DFT results

crystal; symmetry; system; functional; remark; result; experiment
Ruddlesden-Popper Sr2MoO4; -; [110] axis strained uniaxially by -1.2%; DFT-PBEsol; -; average transverse strain 0.413 %; -
ordered Sn0.25Si1.75GeC; P3m1; biaxial ε_∥ = -1.6%, (0001) plane; PET-OMat-S (machine-learned potential); -; volume 16.0 Å³/atom; -
P2SeS2; -; sheet; DFT-PBEsol; -; electron affinity (EA) 3.83 eV; -
zinc-blende AlP; F-43m; +2% biaxial strain in the (001) plane; DFT-PBEsol; -; static dielectric constant ε_0 10.6; unstrained AlP (zincblende, F-43m): static permittivity 9.8
Zr2InSi; P63/mmc; -; DFT-r2SCAN; -; "theoretical density 6.029 g/cc; average nearest-neighbor distance ⟨d_NN⟩ 2.745 Å; cell length a 3.688 Å; cell length c 15.21 Å; average nearest-neighbor distance at the 6-coordinate Si site 2.622 Å"; -
InGa3Tl2P6; P-4m2; -; DFT-PBEsol; -; electron effective mass 0.03 m_e; -
CrWVO6; P-421m; -; DFT-PBE; -; "DOS within ~0.4 eV of E_F 0.310 states/eV per atom; spin polarization around the Fermi energy 59.33 %; maximum atom-resolved spin moment 2.332 Bohr magnetons"; -
Hf2Sn2S7Se; Cm; +1% biaxial strain in the (001) plane; DFT-PBEsol; doubtful: the gap is so narrow that the bands may be inverted; electron effective mass 0.62 m_e; -
Li5ZrP3; C2/c; -; DFT-PBE; -; "theoretical density 2.261 g/cc; average nearest-neighbor distance ⟨d_NN⟩ 2.538 Å; cell length a 13.29 Å; length of lattice vector b 6.029 Å; cell length c 8.466 Å; β (conventional cell) 108.7 degrees"; -
8H-SiC; P63mc; +2% biaxial strain in the (0001) plane; PET-OMAD-S (machine-learned potential); -; "E_strain 14.05 meV/atom; mean in-plane stress σ_∥ (positive = tensile) 10.48 GPa"; -
Ag2CuSn; P-6m2; 8 GPa; MS2; -; DOS within ~0.2 eV of E_F 0.318 states/eV per atom; -
ordered Zr0.5Ti0.5O2; Cm; [010] axis strained uniaxially by +0.8%; DFT (LDA); doubtful; directionally averaged hole effective mass (harmonic mean) 6.438 m_e; -
TaMoN; P4/nmm; -; r2SCAN+rVV10; -; volume 12.3 Å³/atom; volume 12.34 Å³/atom (diffraction)
ordered In0.5Al0.5N; P3m1; biaxial ε_∥ = -1.5%, (0001) plane; DFT (LDA); without LO-TO splitting; highest phonon wavenumber at q = 0 (without LO–TO splitting) 738 cm^-1; -
SiO2; P6322; at 6 GPa; DFT-PBE; doubtful; lowest optical phonon frequency at Γ (imaginary shown as negative) -65.62 cm^-1; -
ordered Hf0.5Ti0.5O2; R-3m; -; DFT-PBEsol; -; volume 9.9 Å³/atom; -
D022 TiAl3; I4/mmm; +3% biaxial strain in the (001) plane; DFT-PBEsol; -; volume 16.3 Å³/atom; -
ordered Sn0.25Ge0.75; P-6m2; -; DFT (LDA); doubtful: it includes the strain energy of another functional's geometry; formation enthalpy 0.07 eV per atom; -
MgTaNbO6; P-421m; -; DFT-r2SCAN; -; formation enthalpy -3.05 eV per atom; -
hexagonal sodium antimonide; P63/mmc; 6 GPa; DFT-r2SCAN; -; theoretical bandgap energy 1.59 eV; Na3Sb (hexagonal, P63/mmc): band gap 1.1 eV (n-type photocathode)
In2GaSb3; Cc; -0.5% biaxial strain in the (010) plane; PET-OMat-S+D3(BJ) (machine-learned potential); -; volume 32.6 Å³/atom; -
IrCoSi2; Pmc21; -; PET-OMat-S (machine-learned potential); -; compression modulus 201 GPa; -
SbNbC2; -; sheet, -1.2% uniaxial strain in its plane, at right angles to a shortest lattice vector; GLLB-SC; -; directionally averaged hole effective mass (harmonic mean) 0.730 m_e; -
Ba2ZrPbO6; P4/mmm; -; RPBE; -; formation enthalpy -2.41 eV per atom; -